Calculated properties

- Hg5S2Te3 in I-4m2: PET-OMat-S (machine-learned potential) B0 38 GPa
- CrAu5 in C2/m, -2% uniaxial strain along [001]: PET-OMat-S (machine-learned potential) V/N 17.3 Å³ per atom
- C10H10F6IN2P in C2/m: PET-MAD-S 1.6+D3(BJ) (machine-learned potential) V/N 12.0 Å³ per atom [experiment: volume 12.51 Å³/atom (240 K, diffraction)]
- TaVNi12Ga2 in I4/mmm: r2SCAN ρ 9.923 g cm⁻³, mean nearest-neighbour (NN) spacing 2.491 angstrom, a-axis lattice constant 5.050 angstrom, lattice parameter c 14.12 angstrom, average distance from the V site to its 12 nearest neighbors 2.495 angstrom